PET-OMAD-S (machine-learned potential) predicts that CaCuO2 in P4/mmm (+1% biaxial strain in the (100) plane) has a volume of 12 Å3/atom.
DFT (r2SCAN) gives rhombohedral CdGaSbS in R3m, #160 ((11-20) plane strained biaxially by -2.4%, remaining dimensions unchanged) an E(ε) − E(0) of 14.50 meV atom⁻¹ and a mean in-plane stress (negative in compression) of -3.537 GPa.
DFT (r2SCAN) predicts that monoclinic RbTlPdF₃Br in Pm, #6 ((001) in-plane biaxial strain of -1%) has a longest Rb bond length in the first coordination shell of 2.923 angstrom and an ε_⊥ (normal to the (001) plane) of 0.736 %.
PET-OMat-S (machine-learned potential) predicts that Cd4SeTe3 in P3m1 has a volume of 35 Å3/atom.
PET-OMat-S (machine-learned potential) gives trigonal Pd₃AgCu₂ in P-3m1, #164 (shear strain of +1.2% between the [11-20] and [0001] directions) (remark: without LO-TO splitting) a highest phonon wavenumber at q = 0 (without LO–TO splitting) of 234 cm^-1.
DFT (LDA) gives monoclinic ordered SrCaMgSb₀.₅As₀.₅P in Cm, #8 a volume of 25 Å3/atom.
DFT-PBEsol gives monoclinic SrY₂F₈ in C2/m, #12 a S-wave velocity of the polycrystalline material of 2.102 km s⁻¹ and an elastic-constant Debye temperature T_D of 300.5 K.
PET-OMat-S (machine-learned potential) predicts that Mg4CuTl in I422 has a single-crystal elastic constant C44 of 12.38 GPa and a Poisson's ratio from the Hill-averaged bulk and shear moduli of 0.395.
DFT (r2SCAN) gives orthorhombic La₂Au₃Ag in Pmm2, #25 a volume of 24 Å3/atom.
HSE12s gives tetragonal CaHfIr₂Al in I-4m2, #119 a D(E) averaged from about 0.2 eV below to about 0.2 eV above E_F of 0.383 states/eV per atom.
rSCAN gives cubic VNi₂Sn in Fm-3m, #225 (at the lattice parameters of NbNi₂Sn) a magnetic moment per atom of 0.6 μ_B/atom.
r2SCAN+rVV10 gives hexagonal BN in P-6m2, #187 a computed band gap of 4.9 eV. Experiment gives it an optical gap of 6.04 eV (deep-UV cryogenic micro-photoluminescence of the exciton).